How well do first-principles methods describe HoCrO4 (I41/a)?

Volume: experiment: 11.74 Å³/atom (diffraction) | calculated: r2SCAN+U 11.52 Å³/atom; r2SCAN meta-GGA 11.52 Å³/atom